Calculated properties

We ran SCAN on Ca4CCl4 (space group I4/mmm) and found that its computed smallest direct gap is 1.112 eV.
We ran LAK on Ga2AlAs3 (space group P3m1) (+2% uniaxial strain along [11-20], other dimensions held) and found that its computed smallest direct gap is 1.404 eV.
We ran hybrid DFT (HSE06) on PbHfO3 (space group Pm-3m) (lattice fixed to that of PbTiO3) and found that its computed smallest direct gap is 3.507 eV. In experiments on unstrained PbHfO3 (perovskite, Pbam), the band gap is 3.4 eV (optical measurement).
When HgCdSeTe (space group Pmm2) (-4.5% biaxial strain parallel to (010), zero out-of-plane strain) is calculated with hybrid DFT (HSE06), the computed smallest direct gap is 0.638 eV.
We ran GW (G₀W₀@PBE) on GaSc3O6 (space group R3) ((0001)-plane biaxial strain: +1%) and found that its computed smallest direct gap is 6.290 eV.
We ran PBE0@PBE on zinc-blende GaAs (space group F-43m) (on the lattice of AlAs) and found that its computed smallest direct gap is 1.593 eV. As measured, unstrained GaAs (sphalerite, F-43m) has a band gap of 1.42 eV (298 K).
When Zn8S5Se3 (space group P3m1) (ε_[1-100] = -1%, uniaxial) is calculated with HSE06@PBE, the computed smallest direct gap is 2.455 eV.
When Ge3Si3N8 (space group P-6) (ε_[0001] = -1%, uniaxial) is calculated with DFT-PBE, the computed smallest direct gap is 3.291 eV.